compound & symmetry & system & functional & result & experiment \\
\hline
TaSi5C6 & P3m1 & - & GFN1-xTB (tight binding) & density of states within about 0.4 eV of the Fermi level 0.242 states/eV per atom & - \\
CoNiB2 & P21/m & -2.4% uniaxial strain along [001], other dimensions held & GGA-PBE & density of states within about 0.2 eV of the Fermi level 0.450 states/eV per atom & - \\
orthorhombic NbW$_{2}$TiSi$_{4}$ & Pmm2, no. 25 & ε_[010] = +2%, uniaxial & r²SCAN & calculated band gap 0.00 eV & - \\
Mo4Se5Te3 & Pm & - & rev-vdW-DF2 & formation energy -0.51 eV per atom & - \\
orthorhombic HfCa$_{2}$O$_{4}$ & Pbam, no. 55 & - & GGA-PBE & volume 13.4 Å³ per atom & - \\
ordered InGa0.5Al0.5O3 & Cm, No. 8 & -3.6% isotropic strain within the (100) plane & GGA-PBEsol & energy relative to the unstrained cell 20.13 meV/atom; mean in-plane stress, positive in tension -7.710 GPa & - \\
wurtzite InP & P63mc & - & GGA-PBE & bulk modulus 59 GPa & InP (F-43m): bulk modulus = 71.1 GPa \\
CaMgAsI & Pmm2 & +3% biaxial strain in the (001) plane & GGA-PBEsol & volume 36.2 Å³ per atom & - \\
B2 AlRu & - & biaxially strained by +1% in the (111) plane, cell otherwise fixed & GGA-PBEsol & lowest optical phonon at the zone centre (negative if imaginary) 305.5 cm⁻¹ & - \\
InGa5N6 & Cm & -1.5% biaxial strain in the (001) plane & HSE06@PBE & calculated band gap 2.54 eV & - \\
orthorhombic NiPtFe$_{2}$ & Pmmm, no. 47 & - & WC & net magnetic moment 1.58 μB per atom & - \\
trigonal Cd$_{2}$SeTe & P3m1, no. 156 & - & bond-order (force field) & volume 30.7 Å³ per atom & - \\